First-principles data

- cubic C1 In2 Y6 in #225, (111) slab, 16.8 Å film: MACE-MPA-0 (machine-learned potential) surface energy 1.0 J/m²
- tetragonal Br2 Cl4 Cs2 Os1 in #139, point defect V_Os⁰, 36-atom cell, from the pure elements: DFT (PBEsol) defect formation energy 4.1 eV
- monoclinic Cd4 S5 Te1 Zn2 in #8, point defect V_Cd⁰ (site 1 of 4), 24-atom cell: DFT (r2SCAN) mean outward shift of the defect site's first shell of neighbours 0.013 Å, largest shift of a host atom 0.289 Å
- In8P7Sb in R3m, neutral Sb-on-P antisite (site 6 of 7), 48-atom cell, from the pure elements: SevenNet-0 (machine-learned potential) defect formation energy 0.5 eV
- B2 ScIr in Pm-3m: DFT (r2SCAN) lattice constant a 3.212 Å, density 11.89 g/cm³, mean distance to the nearest neighbour 2.781 Å, shortest distance between two atoms 2.781 Å [experiment: a = 3.206 Å (diffraction)]
- tetragonal Hg1 Se2 Zn1 in #122, (110) slab, 4.2 Å film: N12-SX calculated band gap 2.5 eV
- tetragonal Ag1 Hf1 Zr4 in #123, point defect V_Zr⁰ (next to 4 Ag and 8 Zr), 24-atom cell: DFT (PBEsol) density of states within about 0.4 eV of the Fermi level 1.141 states/eV per atom
- Bi1 Sb3 Te6, film with its surfaces parallel to the (010) planes, about 8 Å thick (on the ordered crystal's own axes), with Se for the outermost Te: HISS (remark: doubtful) calculated smallest direct gap 1.239 eV